Computed values

barium chromium sulfide (Ba3CrS5) (space group I4/mcm) by GGA-PBE -> cell volume per atom 27.4 Å³/atom
Heusler Co2FeIn by GGA-PBE -> total magnetic moment per atom 1.29 Bohr magnetons per atom
potassium sodium gold hydride (KNa2AuH5) (space group I4/mcm) by r²SCAN -> QTAIM atomic charge q(H) -0.38 e
CsThBrCl4 (space group P21/c) by r²SCAN+rVV10 -> E_f -2.45 eV per atom
cesium lead bromide (CsPbBr3) (space group P4/mbm) by r²SCAN+rVV10 -> mass per unit volume 4.87 g/cm^3, E_compound − E_competing phases 19 meV/atom, cohesive energy (E_coh) 3.14 eV per atom; vs measured: CsPbBr3 (orthorhombic, Pnma): density 4.86 g/cm³
YCrSbO6 (space group C2), double counting: following, kelvin: 600 by PBEsol+DMFT at 600 K -> proportion of states on the magnetic ions at that gap's poorer edge 72 %
thallium cobalt chloride (Tl5Co2Cl10) (space group P2) by r²SCAN+U -> E_f -1.06 eV per atom
intermetallic Y2Tl3Pb3 (space group Pmmm) by r²SCAN -> total magnetic moment per atom 0.00 Bohr magnetons per atom
intermetallic Ca4Y8Co5Bi (space group Immm) by r²SCAN -> site magnetic moment (max.) 1.67 Bohr magnetons, μ0M 0.00 T, abs(P(EF)) 0.0 %, magnetic energy difference ΔE = E_other − EFM (lowest-energy other order) -25 meV per magnetic atom
NaNi2TeO6 (space group R3) by r²SCAN+rVV10 -> computed band-gap energy 0.67 eV
beryllium aluminum boride (BeAlB) (space group F-43m) by GGA-PBE -> cell volume per atom 10.2 Å³/atom
calcium beryllium hydride (CaBeH4) (space group I41/a) by PBE0 -> Eg (PBE0) 4.72 eV
cesium neptunium bromide (Cs2NpBr6) (space group Fm-3m) by r²SCAN+rVV10 -> cell volume per atom 36.7 Å³/atom
manganese protactinium oxide (MnPa2O6) (space group Immm) by r²SCAN+rVV10 -> mass per unit volume 9.10 g/cm^3, cohesive energy (E_coh) 7.31 eV per atom
CaHSI (space group P63mc) by r²SCAN+rVV10 -> computed band-gap energy 4.07 eV
NaCo2As3O10 (space group P-1) by PBEsol+DMFT at 600 K, paramagnetic -> largest instantaneous local magnetic moment along one axis from DMFT 2.90 Bohr magnetons, maximum single-axis long-lived local moment of the paramagnetic phase from DMFT 2.9 Bohr magnetons, computed energy gap of the paramagnetic state from dynamical mean-field theory 2.5 eV
Pb2MnI6 (space group R-3m) by r²SCAN+rVV10 -> E_f -0.73 eV per atom
thallium tin fluoride (TlSnF3) (space group R3m) by r²SCAN+rVV10 -> E_f -2.19 eV per atom
sodium vanadium oxide (NaV2O4) (space group Cmcm) by r²SCAN -> cell volume per atom 9.9 Å³/atom; vs measured: NaV2O4 (C2/c): volume 11.58 Å³/atom (293 K, diffraction)
Au6TeS2 (space group P42/nnm) by HSEsol -> computed band-gap energy 2.98 eV
Pd3BrCl5 (space group P-1), gap: HSE06, wavelength: 2000, thickness: 500 by an independent-particle absorption spectrum (r²SCAN+rVV10, shifted to HSE06's gap) -> computed optical absorption edge minus bandgap 0.51 eV, polarization anisotropy of the absorption onset 0.18 eV, abs. coeff. (2000 nm) 0.00 per μm, photovoltaic efficiency limit for an absorber thickness of 500 nm 8.3 %, refractive index at a wavelength of 2000 nm 2.19, birefringence (λ = 2000 nm) 0.619
ThSCl2 (space group Pnma) by r²SCAN+D4 -> E_f -2.34 eV per atom
chalcopyrite LiGaTe2 by r²SCAN+rVV10 -> mass per unit volume 4.67 g/cm^3, E_compound − E_competing phases -20 meV/atom, cohesive energy (E_coh) 3.13 eV per atom
potassium osmium oxide (KOsO3) (space group P63/mmc) by r²SCAN with spin-orbit coupling, self-consistent -> magnetic anisotropy constant K (r²SCAN, self-consistent) -12.45 MJ/m³, E_MCA per magnetic atom (self-consistent r2SCAN+SOC) -5.177 meV
magnesium iron indium sulfide (MgFeInS4) (space group P3m1) by r²SCAN -> magnetisation μ₀M with spins free to rotate 0.00 T, net magnetisation per magnetic atom with non-collinear spins allowed 0.00 Bohr magnetons
silver magnesium fluoride (AgMgF3) (space group R-3) by r²SCAN -> cell volume per atom 13.3 Å³/atom
titanium technetium platinum boride (Ti4TcPtB2) (space group I4/mcm) by r²SCAN -> total magnetic moment per atom 0.00 Bohr magnetons per atom
Sr2BC2N2(CN) (space group P-1) by r²SCAN -> E_f -0.45 eV per atom
Ca2HgTeO6 (space group P-1), gap: HSE06, wavelength: 589, thickness: 500 by r²SCAN with independent particles and HSE06's gap -> high-frequency dielectric constant ε∞ in the independent-particle approximation 3.94
Ni2Te (space group P-3m1) by r²SCAN+rVV10 -> cell volume per atom 17.0 Å³/atom
tantalum rhenium nickel boride (Ta7Re3Ni6B2) (space group Amm2) by GGA-PBE -> E_f -0.45 eV per atom
zirconium niobium molybdenum chloride (Zr2NbMoCl2) (space group P4mm) by rev-vdW-DF2 -> mass per unit volume 6.22 g/cm^3, E_compound − E_competing phases 232 meV/atom, DOS(EF) 0.90 per eV per atom